At the GGA-PBEsol level, GaSb shows a HV (empirical estimate) of 4.702 GPa, a vL (polycrystal) of 4.104 km/s, a transverse elastic wave velocity in the polycrystal of 2.364 km/s and a θD^el of 255.8 K. As measured, it has a microindentation hardness of 4.48 GPa, a longitudinal speed of sound of 4.3 km/s, a transverse speed of sound of 2.52 km/s and a Debye temperature of 269 K (from the low-temperature elastic constants, on a single crystal).